First-principles data

HISS run on Y2ScIn3Se6 (space group C2/m), (010) surface, 6.0 Å film finished: calculated direct band gap = 1.365 eV
DFT-LDA run on ZnO (zinc oxide) (space group I4cm), (110) surface, film thickness 4.5 Å finished: calculated direct band gap = 1.240 eV; vs experiment: bulk ZnO (wurtzite, P63mc): band gap 3.35 eV (300 K, direct)
HSE06 hybrid DFT run on Ca4PBr5 (space group C2/m), (010) surface, 4.2 Å film finished: calculated direct band gap = 2.555 eV
DFT (PBEsol) run on BiAs3Se6 (space group P21/m), (100) surface, 21.9 Å film finished: calculated direct band gap = 0.499 eV
DFT (PBEsol) run on SrPb₂F₆ (space group Immm), (001) surface, film thickness 18.6 Å finished: calculated direct band gap = 4.514 eV
DFT-LDA run on Ga₂AlB₂P₅ (space group Cm) finished: calculated direct band gap = 0.892 eV
HISS run on Cd3Zn2S5 (space group C2), (100) surface, 4.5 Å film finished: calculated direct band gap = 3.704 eV
EV93 run on ordered Zr₀.₅Ti₀.₅O₂ (space group P4̄2₁m), (100) surface, film thickness 9.4 Å finished: calculated direct band gap = 3.142 eV; vs experiment: bulk Zr0.5Ti0.5O2 (alloy, Pbcn): band gap 3.65 eV (diffuse reflectance at room temperature)
DFT-LDA run on TiGa₂F₈ (space group C2/m), (010) surface, film thickness 10.3 Å finished: calculated direct band gap = 1.319 eV
r2SCAN meta-GGA run on BaAu₂GeTe₄ (space group I222), (010) surface, film thickness 4.0 Å finished: calculated direct band gap = 1.767 eV
r2SCAN meta-GGA run on ThAsS (space group P4/nmm), (100) surface, film thickness 7.9 Å finished: calculated direct band gap = 0.864 eV
DFT (PBEsol) run on ordered Cd₀.₅Hg₀.₅S (space group R3m), (112̄0) surface, film thickness 6.2 Å finished: calculated direct band gap = 1.277 eV